{"formula": "MgO3Zn2", "sg": "Immm, No. 71", "xc": "r2SCAN+D3(BJ)", "remark": "doubtful: it includes the strain energy of another functional's geometry", "formation energy per atom [eV per atom]": -1.8}
{"formula": "Cd3Se2SnTe2", "sg": "Fmm2, No. 42", "xc": "r²SCAN", "formation energy per atom [eV per atom]": -0.5}
{"formula": "zinc-blende BeS", "sg": "F-43m, No. 216", "case": "+2% uniaxial strain along [001], other dimensions held", "xc": "LDA", "calculated smallest valence-to-conduction band gap at the same k-point [eV]": 5.318}
{"formula": "ordered Na0.5Li0.5InTe2", "sg": "I-4, No. 82", "xc": "r²SCAN", "remark": "without LO-TO splitting", "maximum zone-center phonon frequency (no LO-TO splitting) [cm⁻¹]": 263}
{"formula": "ZnTe", "sg": "F-43m", "case": "+1.5% shear strain between [001] and [110]", "xc": "PBEsol", "remark": "without LO-TO splitting", "maximum zone-center phonon frequency (no LO-TO splitting) [cm⁻¹]": 187, "observed": "unstrained ZnTe (F-43m): highest zone-centre phonon 176.8 cm⁻¹ (inelastic neutron scattering at room temperature)"}
{"formula": "ordered Mo0.5W0.5Rh2Cu", "sg": "Cmmm, No. 65", "xc": "PBEsol", "remark": "doubtful: it relaxed to a cell whose proportions differ from the given one's by over 8%", "longitudinal wave speed cL in a polycrystal [km/s]": 5.841, "transverse wave speed cT in a polycrystalline solid [km/s]": 3.008, "Debye temperature from elastic wave velocities [K]": 421.9}
{"formula": "ordered In0.6Al0.4P0.6As0.4", "sg": "Imm2, No. 44", "case": "+2% biaxial strain in the (001) plane", "xc": "optB86b-vdW", "strain energy [meV/atom]": 5.385, "mean biaxial stress (tension positive) [GPa]": 1.713}
{"formula": "S4Se6Ti2V3", "sg": "P3m1, No. 156", "case": "on the lattice of Ti2Sn3S4Se6", "xc": "rVV10", "density of states within about 0.4 eV of the Fermi energy [states/eV per atom]": 0.811, "spin polarisation of the electronic states near the Fermi level [%]": 59.97, "maximum site-projected spin moment [Bohr magnetons]": 1.356}
{"formula": "NO2", "sg": "P-1, No. 2", "case": "at 8 GPa", "xc": "r2SCAN+D4", "calculated band gap Eg [eV]": 2.3}
{"formula": "NiSbSn", "sg": "Pmn2_1, No. 31", "xc": "LDA", "remark": "doubtful: it includes the strain energy of another functional's geometry", "formation energy per atom [eV per atom]": -0.2}
{"formula": "CdH6IrRb", "sg": "F-43m, No. 216", "xc": "PBEsol", "volume per atom [Å³ per atom]": 11}
{"formula": "Mo2NiRu3", "sg": "P3m1, No. 156", "case": "+1.5% shear strain between [11-20] and [1-100]", "xc": "PBEsol", "density of states within about 0.2 eV of the Fermi energy [states/eV per atom]": 1.049, "strain energy [meV/atom]": 0.860, "shearing stress (τ) [GPa]": 1.407}
{"formula": "CsRbMg2Sb2", "sg": "P4mm", "xc": "PBEsol", "direction-averaged hole mass mh (harmonic mean) [m₀]": 0.472, "G_Hill [GPa]": 12.61, "Young's modulus E in the Hill approximation [GPa]": 31.32, "elastic modulus C11 [GPa]": 49.52, "elastic modulus C12 [GPa]": 6.98}
{"formula": "N2SiSr", "sg": "I-42d, No. 122", "xc": "revM06", "calculated smallest valence-to-conduction band gap at the same k-point [eV]": 6.456, "observed": "N2SiSr (P21/c): band gap 4.2 eV (powder, diffuse reflectance)"}
{"formula": "HfO7Si2V", "sg": "C2, No. 5", "case": "at 1.5 GPa", "xc": "BEEF-vdW", "maximum site-projected spin moment [Bohr magnetons]": 2.640}
{"formula": "TiCrRu5Ir", "sg": "Amm2", "case": "at 4 GPa", "xc": "r2SCAN+SOC", "density of states within about 0.2 eV of the Fermi energy [states/eV per atom]": 0.966}
{"formula": "SrCO3", "sg": "R32", "xc": "r2SCAN+D3(BJ)", "calculated band gap Eg [eV]": 5.1}
{"formula": "B2Co3In2", "sg": "Cmmm, No. 65", "xc": "PBEsol", "calculated band gap Eg [eV]": 0.0}
{"formula": "GaLiSe2", "sg": "P-4m2, No. 115", "case": "on the lattice of LiGaS2", "xc": "HSE06", "calculated band gap Eg [eV]": 2.9, "observed": "GaLiSe2 (Pna21): band gap 3.66 eV (at 80 K, from the optical absorption edge, on a single crystal)"}
{"formula": "Hg2Zn3S2Te3", "sg": "R3m", "case": "-0.5% biaxial strain in the (10-10) plane", "xc": "r²SCAN", "strain energy [meV/atom]": 0.322, "mean biaxial stress (tension positive) [GPa]": -0.403}
{"formula": "GeLaPt", "sg": "Fdd2, No. 43", "xc": "PBEsol", "density of states within about 0.4 eV of the Fermi energy [states/eV per atom]": 0.668, "Γ-point frequency of the computational cell's topmost phonon branch [cm⁻¹]": 236.5}
{"formula": "ZrRhPdAu", "sg": "Pmmm", "case": "+0.8% uniaxial strain along [010]", "xc": "PET-MAD-S 1.6 (machine-learned potential)", "volume per atom [Å³ per atom]": 16}
{"formula": "Al3GeRu4", "sg": "P4/mmm, No. 123", "xc": "PBEsol+DMFT", "calculated band gap Eg [eV]": 0.0}
{"formula": "NiPdSn", "sg": "I4/mmm, No. 139", "xc": "r²SCAN", "density of states within about 0.2 eV of the Fermi energy [states/eV per atom]": 0.637}
{"formula": "Ca4GeS5", "sg": "I4", "xc": "r²SCAN", "bulk modulus K [GPa]": 57}
{"formula": "ordered CaHf0.5Zr0.5Sb0.5P1.5", "sg": "Pm, No. 6", "case": "+1% biaxial strain in the (001) plane", "xc": "TASK", "calculated band gap Eg [eV]": 0.0}
{"formula": "Ag2Se2Sr", "sg": "P-3m1, No. 164", "xc": "vdW-DF-C09", "formation energy per atom [eV per atom]": -0.9}
{"formula": "BaCl4F2Si", "sg": "I4/mmm, No. 139", "xc": "rSCAN", "remark": "doubtful: it includes the strain energy of another functional's geometry", "formation energy per atom [eV per atom]": -2.4}
{"formula": "O6PbRuTe", "sg": "P312, No. 149", "case": "+1% biaxial strain in the (0001) plane", "xc": "r²SCAN", "remark": "without LO-TO splitting", "maximum zone-center phonon frequency (no LO-TO splitting) [cm⁻¹]": 649}
{"formula": "wurtzite InP", "sg": "P6_3mc, No. 186", "case": "-2.4% uniaxial strain along [11-20]", "xc": "Vashishta (force field)", "remark": "without LO-TO splitting", "maximum zone-center phonon frequency (no LO-TO splitting) [cm⁻¹]": 360, "observed": "unstrained InP (zincblende, F-43m): highest zone-centre phonon 308.2 cm⁻¹ (4.2 K, quoted from earlier work)"}
{"formula": "InSbSn", "sg": "P6_3mc, No. 186", "case": "-2.4% uniaxial strain along [0001]", "xc": "r²SCAN", "remark": "without LO-TO splitting", "maximum zone-center phonon frequency (no LO-TO splitting) [cm⁻¹]": 133}
{"formula": "Hg8Se5Te3", "sg": "P3m1", "xc": "PBEsol", "bulk modulus K [GPa]": 47}